First-principles data

crystal; symmetry; case; experiment; functional; remark; result
Na5Cl4Br; C2/m; (010) surface, 8.0 Å film; -; GGA-PBEsol; -; calculated smallest direct gap 4.140 eV
MnCu₃In₄; No. 139; -; -; GGA-PBEsol; -; formation energy 0.13 eV per atom
Sc₄Si₃; No. 220; point defect C_Si, 1 in 12; -; GGA-PBEsol; -; density of states within about 0.4 eV of the Fermi level 0.504 states/eV per atom
Rb₂VCl₃F; No. 71; (100) face, 8.4 Å film; -; PBEsol+DMFT; not the ground state; "largest lasting moment of a d shell in the paramagnet 2.966 μB; largest instantaneous moment of a d shell 3.019 μB"
AlGaPSb; Pm; -; -; r²SCAN; -; "hole mass (harmonic mean over directions) 0.209 m_e; shear modulus (Hill average) 40.82 GPa; Young's modulus (Hill average) 102.0 GPa; energy of mixing from Ga2PSb and Al2PSb in the Pmn21 structure 3.153 meV/atom; Poisson's ratio (Hill average) 0.250; Vickers hardness (empirical estimate) 6.163 GPa"
LaY2In6; P6/mmm; neutral Y vacancy, 27-atom cell, from the pure elements; -; HSE; doubtful: it includes the strain energy of another functional's geometry; formation energy 2.45 eV
Sc₆GeTe₂S₃; No. 5; -; -; r²SCAN; -; "transverse speed of sound in a polycrystal 3.260 km/s; elastic Debye temperature 391.0 K"
Cu₄ZnAl; No. 12; -; -; HSE; -; calculated band gap 0.00 eV
Au2Cu13; P-1; Hg substituting for Au, 1 in 4; -; DFT-LDA; -; density of states within about 0.4 eV of the Fermi level 0.286 states/eV per atom
Pb₃S₂Te; No. 15; -; -; DFT-LDA; -; calculated smallest direct gap 0.452 eV
tungsten telluride; No. 187; 2D sheet, 2 layers; WTe2 (1T' monolayer, Pmn21): band gap 0.06 eV (monolayer, film, doped, ARPES); DFT-LDA; -; calculated band gap 1.02 eV
La4Y2C3Se3; C2/m; -; -; HSEsol; -; hole mass (harmonic mean over directions) 0.346 m_e
K₂AgCuF₆; No. 139; neutral point defect Cuᵢ, 30-atom cell; -; optB88-vdW; -; density of states within about 0.4 eV of the Fermi level 0.348 states/eV per atom
Y2VAsO8; I-4m2; (100) surface, 7.1 Å film; -; vdW-DF-cx; -; electron affinity 3.97 eV
ZnSb₂; No. 14; (001) face, 8.6 Å film; -; HSE; -; surface energy 0.43 J/m²
copper metasilicate; No. 51; vanadium atom occupying a Cu lattice site, 25% V; -; rVV10; not the ground state; "net spin moment of the cell 3.927 μB; largest spin moment on one atom 1.552 μB"
CaNbRh₂; No. 123; (110) face, 4.4 Å film; -; r2SCAN+D3(BJ); -; surface energy 1.61 J/m²
Hf8C4N3; C2/m; Ti substituting for Hf (next to 4 C and 1 N), 1 in 16; -; SevenNet-l3i5 (machine-learned potential); -; substitution energy 0.07 eV
Y₂Au₃Ga₄Al; No. 21; point defect Zn_Ga (site 3 of 3), 1 in 12; -; vdW-DF3-opt2; -; density of states within about 0.4 eV of the Fermi level 0.394 states/eV per atom
ZnCdSn₂As₄; No. 1; -; -; CAM-B3LYP; -; calculated band gap 2.55 eV
ScNi₂Pt₃; No. 65; -; -; WC; -; density of states within about 0.4 eV of the Fermi level 0.964 states/eV per atom
Hg₂STe; No. 122; neutral point defect Va_Te, 32-atom cell, from the pure elements; -; DFT-LDA; doubtful: it includes the strain energy of another functional's geometry; formation energy 1.72 eV
Sc₂V₂GeSi; No. 99; point defect Sb_Ge, 1 in 4; -; r2SCAN+D3(BJ)-ATM; -; substitution energy 0.33 eV
YPd₂Sn₂; No. 129; -; -; PET-OMat-S (machine-learned potential); -; lowest optical phonon at the zone centre (negative if imaginary) 30.37 cm⁻¹
In₂V₂O₇; No. 12; (110) face, 15.4 Å film; -; HSE; doubtful: the cells may be in different spin or electronic states, so their differences needn't come from the stated change; calculated band gap 0.56 eV
Y₄AsPSe₂; No. 10; neutral point defect Va_Y (next to 1 As, 2 P and 3 Se), 32-atom cell; -; HSE; -; density of states within about 0.4 eV of the Fermi level 0.242 states/eV per atom
β-silver aluminum oxide; -; point defect Pb_Ag, 1 in 8; -; HSE; doubtful: it includes the strain energy of another functional's geometry; substitution energy 0.23 eV
CdHg₂STe₂; No. 8; point defect Li_Cd, 1 in 6; -; GGA-PBEsol; -; calculated gap between filled and empty levels 0.000 eV
CsKZn₂SbP; No. 12; -; -; optPBE-vdW; doubtful: it includes the strain energy of another functional's geometry; formation energy -0.46 eV per atom
Ag₂HgO₄; No. 88; -; -; HSE; -; "calculated widest gap near the Fermi level 2.022 eV; calculated gap between filled and empty levels 2.022 eV"
TaPd₆Te; No. 123; point defect Pt_Pd (next to 8 Pd and 4 Ta), 1 in 24; -; r²SCAN; -; "lattice constant a 3.967 Å; lattice constant c 8.221 Å; mean distance from the doped site to its 12 nearest neighbours 2.759 Å; change in volume per atom 0.103 %"
MgTi2C; R3m; (11-20) surface, 9.2 Å film; -; r²SCAN; -; "mean distance to the nearest neighbour 2.287 Å; distance between the film's outermost nuclei 7.619 Å; shortest distance between two atoms 1.966 Å"